amarantite Fe2O(SO4)2·7H2O: calculated and measured properties

Density
- lab: 2.2 g/cm³ (amarantite, measured specific gravity)
- lab: 2.286 g/cm³ (amarantite, single crystal)
- calculated, r²SCAN+U+rVV10: 2.29 g/cm³

Volume
- lab: 10.19 Å³/atom (diffraction)
- lab: 9.86 Å³/atom (100 K, diffraction)
- calculated, r²SCAN+U+rVV10: 9.49 Å³/atom